Simulation summary

- TaNbP2 in Pc, -2% biaxial strain in the (001) plane: PBE0 theoretical band gap 0.00 eV
- Mo3WS8 in Imm2, -3% [001] uniaxial strain, lateral dimensions fixed: TPSS theoretical band gap 0.93 eV
- HgCdS2 in R3m: HSE06 theoretical band gap 1.16 eV
- AlH3 in R-3c, -2% uniaxial strain along [0001]: HSE06@PBE theoretical band gap 3.37 eV [experiment: unstrained AlH3 (R-3c): optical gap = 3.72 eV (powder, UV-vis diffuse reflectance absorption edge)]
- Ga2PAs in P-4m2: HSE06@PBE theoretical band gap 1.97 eV [experiment: Ga2PAs (alloy, F-43m): band gap = 2.0 eV (300 K)]
- InScYN3 in I4mm: GW (G0W0 from PBE) theoretical band gap 1.44 eV
- dicalcium germanide (Ca2Ge) in Fm-3m: HSE06@PBE theoretical band gap 1.08 eV
- 1T-tin(IV) sulfide, (0001) biaxial strain, ε = -0.8%: HSE06@PBE theoretical band gap 2.13 eV [experiment: unstrained SnS2 (hexagonal, P-3m1): band gap = 2.3 eV]
- Al4Ni3Pt in Cmmm, [001]–[010] shear strain: +4.5%: r2SCAN theoretical band gap 0.00 eV
- HfZr3Nb2N6 in P3m1: PBE theoretical band gap 0.00 eV
- AlB2N3 in Cm, +2.4% biaxial strain in the (001) plane: HSE06@PBE theoretical band gap 4.26 eV
- PbZnF4 in Cmmm: LDA theoretical band gap 3.24 eV
- AlYS3 in P63/mmc, at p = 2.5 GPa: LDA theoretical band gap 0.91 eV
- vanadyl molybdate (VMoO5) in P4/n, [001]–[110] shear strain: +2.4%: LDA theoretical band gap 0.00 eV [experiment: unstrained VMoO5 (P4/n): optical gap = 0.9 eV (direct allowed extrapolation, lower of two edges, photoacoustic spectroscopy)]
- IrPd in R-3m, (0001)-plane biaxial strain: +2.4%, cell clamped out of plane: PW91 theoretical band gap 0.00 eV
- RhPtAl2 in P4/mmm, on the lattice of RhNiAl2: PBEsol theoretical band gap 0.00 eV